Calculations on AlCa2Rh3 (R-3m, #166) with rev-vdW-DF2 yield an electronic DOS in a window of about ±0.4 eV centered on the Fermi energy of 0.672 states/eV per atom.
With HISS, we obtain for the (010) surface of HfTi7N4 (Imm2) (3.5 Å film) a work function of 3.72 eV.
With DFT (r2SCAN), we obtain for La4PdAg3 (P4/mmm) a length of lattice vector a of 3.765 Å and a c of 15.21 Å.
Calculations on the neutral B_{i} defect in MoN4W3 (Pmn2_1, #31) (32-atom simulation cell) with LAK yield an electronic DOS in a window of about ±0.4 eV centered on the Fermi energy of 0.392 states/eV per atom.
Calculations on Br2Cl4Rb2Zr (I4/m, #87) with HSE12 yield a calculated bandgap energy of 4.97 eV. Experiment gives Br2Cl4Rb2Zr (alloy, Fm-3m) an optical gap of 3.78 eV (optical band gap).
Calculations on the (100) surface of MoCo2Pt (I-4m2) (5.5 Å film) with DFT (PBEsol) yield a surface formation energy of 3.15 J/m2.
Calculations on the (101) face of Ag2HgI4 (silver tetraiodomercurate) (I-42m, #121) (17.0 Å slab) with GAM yield an electron affinity χ of 4.21 eV.
With HSE12s, we obtain for NbPt9Zn2 (P4/mmm, #123) an electronic DOS in a window of about ±0.4 eV centered on the Fermi energy of 0.492 states/eV per atom.
Calculations on a neutral H interstitial in HgZn4Se2Te3 (Cm) (30-atom cell, from the pure elements) with optB88-vdW (remark: doubtful: it includes the strain energy of another functional's geometry) yield a ΔE_f of 1.44 eV.
Calculations on a neutral Ag interstitial in RbAgPtF6 (P312) (27-atom cell) with HSE12s yield a calculated largest eigenvalue gap in the neighborhood of the Fermi level of 3.461 eV and a calculated energy gap between occupied and unoccupied states of 0.000 eV.
With DFT (LDA), we obtain for the (100) face of F5K4Rb (C2/m, #12) (11.0 Å slab) an electron affinity χ of 1.66 eV.
With hybrid DFT (HSE06), we obtain for the (101) face of AgBiF4 (P4/mmm, #123) (9.8 Å slab) a calculated minimum direct energy gap of 4.195 eV.